[r2SCAN] NiTa3W2 [P4/mmm], sheared by +6.75% between the [001] and [100] axes: mean distance to the nearest neighbour = 2.657 Å, shortest distance from W to its first shell of neighbours = 2.572 Å, longest distance from W to its first shell of neighbours = 2.834 Å
[PBEsol] CoO6PbRu [P312]: density of states within about 0.2 eV of the Fermi level = 0.421 states/eV per atom, spin polarisation near the Fermi level = 42.44 %, largest spin moment on one atom = 0.637 μB
[GAM] Na2AlGaTe4 [Pc]: volume = 36.6 Å³ per atom
[TPSS] GePt3W2 [Cm] (remark: doubtful: it includes the strain energy of another functional's geometry): formation energy = -0.11 eV per atom
[TASK] Ag3AsS3Te [R3m]: calculated band gap = 0.90 eV
[HISS] GeIr3 [Pm-3m], at the lattice parameters of Ni3Ge: calculated band gap = 0.00 eV
[HSE06] Cl5MnSc [C2/c]: magnetic moment = 0.71 μB per atom
[HSE06] Mg2Hf4CN [P-3m1]: density of states within about 0.2 eV of the Fermi level = 0.314 states/eV per atom
[r2SCAN] Co7V3 [C2/m], (100) biaxial strain, ε = -1%: lattice constant a = 12.83 Å, lattice constant b = 3.462 Å, lattice constant c = 4.892 Å, density = 8.856 g/cm³, mean distance to the nearest neighbour = 2.410 Å, shortest distance from V to its first shell of neighbours = 2.395 Å
[rVV10] C14H16Cu2N8S4 [P-1]: volume = 10.9 Å³ per atom; vs measured: volume 11.05 Å³/atom (100 K, diffraction)
[PBEsol] ordered K2Na0.5Li0.5BP2 [Cm]: volume = 25.2 Å³ per atom
[PET-OMAD-S (machine-learned potential)] LuZn4 [I4/mmm]: lowest optical phonon at the zone centre (negative if imaginary) = 31.01 cm⁻¹
[WC] orthorhombic CaZrO3 [Pnma], +1.6% uniaxial strain along [010]: energy relative to the unstrained cell = 2.378 meV/atom, uniaxial stress, positive in tension = 3.765 GPa
[PET-MAD-S 1.6 (machine-learned potential)] Ag5Sn2 [P-1], (010) biaxial strain, ε = +0.8%: volume = 19.5 Å³ per atom
[MACE-MPA-0 (machine-learned potential)] AsB4PSb2 [Amm2], at 1 GPa: volume = 15.4 Å³ per atom
[r2SCAN+D3(BJ)] coronene (C24H12), at 6 GPa: calculated smallest direct gap = 2.373 eV; vs measured: C24H12 (P21/c): optical gap 2.8 eV (film, 100 nm, electron energy-loss spectroscopy)